First-principles data

crystal, space group, case, method, remark, result, experiment
cubic LuNbO4, #216, -, BEEF-vdW, doubtful, hole effective mass (harmonic mean over directions) 2.080 mₑ, -
Mg2SSe, I-42d, -1% biaxial strain in the (001) plane, PBEsol, -, V/N 24 Å³/atom, -
BaSr2ZrAl2O9, P-3m1, +0.5% biaxial strain in the (0001) plane, r2SCAN, -, V/N 12 Å³/atom, -
cubic MnSi, #221, -, PET-OMAD-S (machine-learned potential), without LO-TO splitting, maximum zone-center phonon frequency (no LO-TO splitting) 365 cm⁻¹, "MnSi (P213): highest zone-centre phonon 447 cm⁻¹ (single crystal, 288 K, Raman scattering)"
tetragonal Rb3KSe2, #115, -, PET-MAD-S 1.6 (machine-learned potential), -, ΔEf -1.3 eV atom⁻¹, -
tetragonal LiBS2, #122, -, LAK, -, V/N 15 Å³/atom, -
tetragonal ScAlSi, #139, -, PBEsol, -, ΔEf -0.6 eV atom⁻¹, -
orthorhombic Al4P3Sb, #38, uniaxial strain ∥ [100]: -1.2%, LDA, -, calculated electronic band gap 0.2 eV, -
orthorhombic AlBNP, #25, uniaxial strain ∥ [001]: +2.4%, rSCAN, -, density of states within about 0.2 eV of the Fermi energy 0.166 states/eV per atom; mean Fermi velocity ⟨vF⟩ 8.254 10⁵ m/s, -
trigonal TiNb5Al2C4, #156, -, PET-OMAD-S (machine-learned potential), -, V/N 13 Å³/atom, -
orthorhombic MgSb2, #71, -, HSE06, -, ΔEf -0.1 eV atom⁻¹, -
Pb4SeTe3, P4/mmm, -, MACE-MPA-0 (machine-learned potential), -, V/N 34 Å³/atom, -
TaRh2Al, I4/mmm, -, optPBE-vdW, -, "density of states within about 0.2 eV of the Fermi energy 0.468 states/eV per atom; mean Fermi velocity ⟨vF⟩ 3.592 10⁵ m/s; Drude ħω_p (rms average over x, y and z) 3.675 eV; bare in-plane plasma frequency ωp,ab 3.013 eV; intraband plasma frequency ωp (E ∥ c) 4.728 eV; ⟨ρλ⟩ (orientational average) 17.66 10⁻¹⁶ Ω m²", -
ThSi2-type YSi2, -, -, optB88-vdW, -, calculated electronic band gap 0.0 eV, "YSi2 (phase not stated): band gap 0 eV (metallic, no gap)"
W2IrAg, Pmmm, -, MACE-MPA-0 (machine-learned potential), -, Voigt–Reuss–Hill shear modulus 106.9 GPa; VRH-averaged elastic modulus E 285.8 GPa; ν_VRH 0.337; longitudinal sound velocity vl (polycrystalline) 4.945 km/s; transverse elastic wave velocity in the polycrystal 2.450 km/s; Debye characteristic temperature from elastic data 327.9 K, -
cubic Sc5CuS8, #216, -, PBEsol, doubtful, "mean clamped-ion dielectric constant 8.633; mean phonon thermal conductivity κph at a temperature of 300 K 3.746 W m-1 K-1; mean phonon thermal conductivity κph at 300 K, excluding phonon-isotope scattering 3.751 W m-1 K-1; long-wavelength refractive index n∞ averaged over polarisation directions 2.938", -
rhombohedral ZnAu, #166, "superlattice, 2/2 stacking", HSE06, -, density of states within about 0.4 eV of the Fermi energy 0.254 states/eV per atom, -
tetragonal Pd2NiGa, #123, -, HSE06, without LO-TO splitting, maximum zone-center phonon frequency (no LO-TO splitting) 235 cm⁻¹, -
monoclinic Bi4Te4SeS, #10, -, MACE-MPA-0+D3(BJ) (machine-learned potential), without LO-TO splitting, maximum zone-center phonon frequency (no LO-TO splitting) 197 cm⁻¹, -
rhombohedral WTe2, #160, -, r²SCAN+rVV10, -, V/N 26 Å³/atom, -
monoclinic SnPb3S3Se, #8, -, PBEsol, -, V/N 26 Å³/atom, -
cubic LiLuPtSn, #216, -, SG4, -, B0 111 GPa, -
CsK3Au2Bi2, Pm, -, AM05, -, me* 0.25 mₑ, -
hexagonal MoRu5, #189, -, r2SCAN, -, density of states within about 0.2 eV of the Fermi energy 0.752 states/eV per atom, -